According to PBEsol, WC-type molybdenum mononitride in #187 has an average DOS within approximately ±0.2 eV of the Fermi level of 0.531 states/eV per atom and a mean Fermi speed of 6.434 10⁵ m/s.

At the WC level, TaMoIr10 in #12 shows a calculated band gap of 0.00 eV.

At the PBEsol level, SrAg5 in #191 (remark: without LO-TO splitting) shows a highest-frequency Γ mode without LO–TO splitting of 198 1/cm.

At the HSE06 level, sodium metathioantimonite (NaSbS2) in #15 (constrained to the NaAsS2 lattice) shows a calculated minimum direct energy gap of 0.790 eV. When NaSbS2 (alloy, Fm-3m) is measured, the smallest direct gap is 2.0 eV (film, optical absorption).

According to HISS, In2AsN in P4/mmm (remark: doubtful: the cell and its end members may not have kept one structure) has an E_mix (ref. InN and InAs, both Fm-3m) of 547.8 meV atom⁻¹.

At the r²SCAN level, CdAg in #141 shows a ρph(300 K) in the ab plane of 4.189 micro-ohm cm, a phonon-limited resistivity along the c axis at 300 K of 4.868 micro-ohm cm, an e-ph coupling constant of 0.297 and a conduction-electron mean free path at 300 K of 22.11 nm. As measured, CdAg (Pm-3m) has a resistivity of 6.6 μΩ cm (298 K).

According to PBEsol, TiSn3C4 in P3m1 has a directional harmonic mean hole mass ⟨1/mh*⟩⁻¹ of 0.444 m_e, a polycrystalline shear modulus in the Voigt-Reuss-Hill approximation of 71.40 GPa, a Hill Young's modulus EH of 183.7 GPa, a C11 of 263.1 GPa and a C12 of 102.0 GPa.

According to PBEsol, NaGaS2 in #164 (remark: without LO-TO splitting) has a highest-frequency Γ mode without LO–TO splitting of 317 1/cm.

According to HSE06, BaCuAs2 in Cmcm has a calculated band gap of 0.00 eV.

At the LDA level, Sr2LaNi in #99 (constrained to the Ca2LaNi lattice) shows an average DOS within approximately ±0.2 eV of the Fermi level of 0.859 states/eV per atom and a mean Fermi speed of 2.552 10⁵ m/s.

At the r²SCAN level, TiNbCo10 in #12 (remark: doubtful) shows an average distance d_avg from Ti to the 12 nearest atoms of 2.577 angstrom and an average distance d_avg from Nb to the 12 nearest atoms of 2.587 angstrom.

At the SevenNet-l3i5 (machine-learned potential) level, chalcopyrite silver thioaluminate in #122 shows a formation energy per atom of -0.77 eV/atom.

According to r²SCAN, InGaPAs in Pmm2 (-2.4% uniaxial strain along [001]) has a strain energy per atom of 3.212 meV atom⁻¹ and a longitudinal stress in uniaxial tension (+) or compression (−) of -1.681 GPa.

According to r2SCAN+D4, Al5P2SbAs2 in C2 has a mean high-frequency relative permittivity of 8.411 and a mean long-wavelength refractive index of 2.900.

At the Stillinger-Weber (force field) level, ordered Cd0.5Hg0.25Zn0.25Te in #160 shows a polycrystalline shear modulus in the Voigt-Reuss-Hill approximation of 18.54 GPa, a Hill Young's modulus EH of 49.00 GPa, a C11 of 75.70 GPa, a C12 of 34.25 GPa, a C13 of 30.15 GPa and a C33 of 71.28 GPa.

At the r²SCAN level, Ga3In2Bi5 in I-4m2 (+1.6% biaxial strain in the (100) plane) shows an atomic volume of 35.3 Å^3/atom.